Experiment gives unstrained WN (P-6m2) a volume of 10.23 Å³/atom (diffraction).
Q: What does MACE-MPA-0 (machine-learned potential) give for delta-WN (P-6m2) (-0.75% uniaxial strain along [11-20])?
A: The volume is 10 Å³ per atom.

Experiment gives Ga0.5In0.5P (alloy, F-43m) a band gap of 1.85 eV (direct).
Task: estimate the DFT (PBE) result for InGaP₂ (#8).
Answer: calculated band gap 1.1 eV

Q: What does hybrid DFT (HSE06) give for In₅BN₆ (#157)?
A: The calculated band gap is 1.1 eV.

Q: What does mBJ give for Ba₂PbSn₃O₉ (#123) (at a pressure of 5 GPa)?
A: The mean electron effective mass is 0.31 electron masses.

Task: estimate the DFT (LDA) result for SnCdO₂ (#99) (at a pressure of 4.5 GPa).
Answer: volume 14 Å³ per atom

Q: What does MACE-MPA-0 (machine-learned potential) give for Hf₃Co₃GeSi₂ (#174)?
A: The volume is 15 Å³ per atom.

Task: estimate the MACE-MPA-0 (machine-learned potential) result for CSi₉ (#160).
Answer: shear modulus (Hill average) 45.03 GPa, Young's modulus (Hill average) 115.4 GPa, elastic constant C11 149.5 GPa, elastic constant C12 54.63 GPa, elastic constant C13 50.55 GPa and elastic constant C33 183.2 GPa

Task: estimate the bond-order (force field) result for ZnCd3Te4 (P-43m).
Answer: lowest optical phonon at the zone centre (negative if imaginary) 71.57 cm⁻¹